Within r2SCAN+rVV10, SnZr2CGe2 in P3m1, trigonal is found to have a heat of formation of 0.21 eV atom⁻¹.

AgMgAuSn in F-43m, cubic was studied in PET-MAD-S 1.6 (machine-learned potential), where its volume per atom equals 19.2 Å³ per atom.

AlGaO3 in R32, rhombohedral was studied in MACE-MPA-0 (machine-learned potential), where its volume per atom equals 9.3 Å³ per atom.

Within DFT (PBE), MgCuO2 in P-6m2, hexagonal is found to have an electronic DOS in a window of about ±0.2 eV centered on the Fermi energy of 0.452 states/eV per atom and an average electron speed at the Fermi level of 2.943 10⁵ m/s.

MoWS4 in P-6m2 (+1% biaxial strain in the (0001) plane) was studied in optB88-vdW, where its total energy per atom referenced to zero strain equals 3.133 meV per atom and its average in-plane normal stress (+ tensile, − compressive) equals 2.678 GPa.

GaGe2SbSe5 in P3m1 was studied in rev-vdW-DF2 (remark: doubtful: the gap is so narrow that the bands may be crossed or inverted), where its calculated smallest valence-to-conduction band gap at the same k-point equals 0.394 eV.

Within Stillinger-Weber (force field), ordered Cd0.5Hg0.5S in P-4m2, tetragonal (+1% [110] uniaxial strain) (remark: without LO-TO splitting) is found to have a highest-frequency Γ mode without LO–TO splitting of 367 cm⁻¹.

Within PET-OMat-S (machine-learned potential), TiVSi4 in Amm2 (-1.5% uniaxial strain along [001]) is found to have a total energy per atom referenced to zero strain of 1.586 meV per atom and an axial stress under uniaxial loading (tensile positive) of -2.545 GPa.

ordered Cd0.75Hg0.25S0.25Te0.75 in Pm, monoclinic (under biaxial strain of +1% in the (100) plane, other dimensions fixed) was studied in DFT (PBEsol), where its mean nearest-neighbor separation equals 2.680 Å, its shortest bond length from S to its first coordination sphere equals 2.533 Å and its longest S bond length in the first coordination shell equals 2.667 Å.

Within PBE+D3(BJ), Hg2AsF in P-6m2, hexagonal (under biaxial strain of -0.75% in the (0001) plane) is found to have a calculated band gap of 0.00 eV.

ordered Cs0.5Na0.5H in R-3m, rhombohedral was studied in DFT-LDA (remark: doubtful), where its mh* (harmonic average over directions) equals 0.711 m₀.

Within DFT (PBEsol), Ge9C in R3m, rhombohedral is found to have a calculated band gap of 0.00 eV.

Within DFT (PBE), NaCu7O4 in C2/m (+4.5% shear strain between [010] and [001]) is found to have a CBM effective mass of 1.45 m₀.

2H-WSe2 in P6_3/mmc, hexagonal (under biaxial strain of +1.2% in the (0001) plane) was studied in PBE+D3(BJ) (remark: without LO-TO splitting), where its highest-frequency Γ mode without LO–TO splitting equals 302 cm⁻¹. Measurements on unstrained WSe2 (P63/mmc) find a highest zone-centre phonon of 310 cm⁻¹ (resonant Raman scattering).

Al3Ta3N8 in P-6, hexagonal (under 15 GPa pressure) was studied in DFT-LDA, where its volume per atom equals 12.5 Å³ per atom.

WTiO4 in Cmmm (+2% biaxial strain in the (010) plane) was studied in MACE-MPA-0 (machine-learned potential) (remark: doubtful: it relaxed to a cell whose proportions differ from the given one's by over 8%), where its volume per atom equals 11.9 Å³ per atom.

Within GLLB-SC, ordered Sn0.75Ge0.25O2 in C2/m, monoclinic is found to have a calculated band gap of 2.91 eV.

Within DFT (PBE), ordered Sn0.5Si0.5O2 in I4_1md, tetragonal (+1% [001] uniaxial strain) is found to have a calculated band gap of 2.00 eV.

Within r2SCAN meta-GGA, Ge3C in P2/m, monoclinic is found to have a shortest bond length from C to its first coordination sphere of 1.510 Å and a longest C bond length in the first coordination shell of 1.510 Å.

Co3Ni2Si10 in C2/m (-1% uniaxial strain along [001]) was studied in PET-OMat-S (machine-learned potential), where its total energy per atom referenced to zero strain equals 0.699 meV per atom and its axial stress under uniaxial loading (tensile positive) equals -1.768 GPa.

epsilon-FeSi in P2_13, cubic (+1.6% [001] uniaxial strain) was studied in CHGNet 0.3.0 (machine-learned potential), where its lowest zone-center optical phonon frequency (negative if imaginary) equals 79.43 cm⁻¹.

Within DFT (PBEsol), TaMo3C4 in Pm-3m (on the lattice of TaTi3C4) is found to have a calculated band gap of 0.00 eV.

galena (PbS) was studied in HSE06 hybrid DFT, where its calculated smallest valence-to-conduction band gap at the same k-point equals 0.754 eV. Experimentally, it has a smallest direct gap of 0.41 eV (rocksalt, 300 K).

WNb2Mo3Co7 in R3m was studied in DFT (PBE), where its net spin moment equals 0.14 μ_B/atom.

ordered Ga1.5Al0.5O3 in R3, rhombohedral was studied in HSE06@PBE, where its calculated smallest valence-to-conduction band gap at the same k-point equals 5.351 eV. Measurements on Ga1.5Al0.5O3 (alloy, monoclinic beta, C2/m) find a band gap of 5.15 eV (film, XPS energy loss onset).

Ba3SiS in Pm-3m, cubic was studied in DFT (PBE) (remark: doubtful), where its GH equals 15.52 GPa, its modulus of elasticity (Hill average) equals 39.12 GPa, its elastic constant C11 equals 71.53 GPa, its elastic constant C12 equals 5.02 GPa, its elastic constant C44 equals 8.80 GPa and its ν (Hill average) equals 0.260.

SrCaO2 in P-6m2 was studied in MACE-MPA-0 (machine-learned potential), where its elastic constant C44 equals 26.42 GPa.

Within DFT (PBE), Ag3HBr2 in P-3m1 is found to have a CBM effective mass of 0.26 m₀.

ordered W0.5Mo0.5SeTe in P3m1, trigonal (under 1.5 GPa pressure) was studied in optB88-vdW, where its mh* (harmonic average over directions) equals 0.886 m₀.

Within DFT (PBEsol), BaPbTi2O6 in Amm2, orthorhombic (under biaxial strain of +1.5% in the (001) plane) (remark: doubtful) is found to have a mh* (harmonic average over directions) of 1.408 m₀.

BaSi2 in P6/mmm, hexagonal (under 1 GPa pressure) was studied in RPBE, where its volume per atom equals 25.8 Å³ per atom. In the lab, BaSi2 (P6/mmm) at ambient pressure shows a volume of 26.87 Å³/atom (diffraction).

WHfS2Se2 in P3m1, trigonal was studied in r2SCAN meta-GGA (remark: doubtful: it includes the strain energy of another functional's geometry), where its heat of formation equals -1.04 eV atom⁻¹.